formula	symmetry	case	expt.	functional	remark	volume [Å³ per atom]
Pb₂ZrGeO₆	Amm2, #38	-3.6% biaxial strain in the (100) plane	-	PET-MAD-S 1.6 (machine-learned potential)	-	13.1
ordered In₀.₂₅Ga₀.₂₅Al₀.₅P	P3m1, #156	+1.5% biaxial strain in the (0001) plane	-	PBEsol	-	22.0
LiSnO3	P4mm	-	-	MACE-MPA-0 (machine-learned potential)	-	13.8
MgCN₂ (magnesium cyanamide)	R3̄m, #166	-	-	optB88-vdW	-	11.1
ordered MgSn₀.₅Si₀.₅N₂	I4̄, #82	-	-	PET-OMAD-S+D3(BJ) (machine-learned potential)	-	12.0
ZrW2VSi4	Pmm2	at 4 GPa	-	LDA	-	14.4
ordered W₀.₇₅Mo₀.₂₅Si₂	C2/m, #12	-	-	PBE	-	13.6
Ti₃AlN	Pm3̄m, #221	-	-	MACE-MPA-0 (machine-learned potential)	-	14.1
3C-SiC	F-43m	+2.4% uniaxial strain along [001]	unstrained SiC (F-43m): volume = 10.35 Å³/atom (diffraction)	GFN1-xTB (tight binding)	-	11.4
Al₇N₂P₃As₂	Cm, #8	-	-	PBEsol	-	17.5
MnRuPt₃Ni₃	P4mm, #99	+3% biaxial strain in the (001) plane	-	PBE	-	13.8
In₂AlAs₃	P3m1, #156	-3.6% uniaxial strain along [11-20]	-	PBE	-	27.2
K₂WO₄ (potassium tungstate)	Fd3̄m, #227	-	K2WO4 (C2/m): volume = 18.36 Å³/atom (diffraction)	PBEsol	-	17.4
Pb4Te3Se	Pm-3m	-1% uniaxial strain along [110]	-	PBEsol	-	31.9
ZrNbN₂	P4/mmm, #123	-	-	PBEsol	-	11.1
Li₃FeN₂ (lithium iron nitride)	Ibam, #72	at 4 GPa	-	RPBE	doubtful	9.0
Ba₂CaHf₃O₉	Amm2, #38	+2.4% uniaxial strain along [100]	-	PET-OMAD-S (machine-learned potential)	-	14.3
chalcopyrite zinc tin arsenide	I4̄2d, #122	-	volume = 25.04 Å³/atom (diffraction)	PET-OMat-S (machine-learned potential)	-	26.3
ordered W₀.₅Mo₀.₅S₀.₇₅Se₁.₂₅	Cm, #8	+1% biaxial strain in the (100) plane	-	PBE+D3(BJ)	-	19.2
Ti₂SnO₆	C222, #21	-	-	SevenNet-l3i5 (machine-learned potential)	-	21.6
Sn5Ge11	P3m1	at 3 GPa	-	r2SCAN	-	25.4
RbSn2AsBr2	P-6m2	-	-	PBEsol	-	31.1
MgAs₂O₅	Cmcm, #63	-	-	PW91	-	12.6
Sr₂TaSnO₆	P4/mmm, #123	-	-	SevenNet-0 (machine-learned potential)	-	13.9
ordered Al₀.₅Ga₀.₅As	P4̄m2, #115	-0.8% biaxial strain in the (001) plane	-	GFN1-xTB (tight binding)	-	22.7
HfNbN2	P-6m2	-	-	PBEsol	-	10.9
ordered Hf₀.₅Ti₀.₅O₂	P4̄m2, #115	-	-	MACE-MPA-0+D3(BJ) (machine-learned potential)	-	10.4
In4GaAlAs6	Cm	at 4 GPa	-	MACE-MPA-0 (machine-learned potential)	-	25.9
LiPtGa₂	Fm3̄m, #225	-	volume = 13.87 Å³/atom (diffraction)	PET-OMAD-S (machine-learned potential)	-	14.1
RuCu3	Fm-3m	-	-	PBE	-	12.7
zinc blende gallium phosphide	F4̄3m, #216	-	volume = 20.24 Å³/atom (diffraction)	PBEsol	-	20.6
ordered W₀.₅Mo₀.₅S₁.₅Se₀.₅	Cm, #8	+0.75% biaxial strain in the (100) plane	-	GFN1-xTB (tight binding)	doubtful: it relaxed to a cell whose proportions differ from the given one's by over 8%	17.8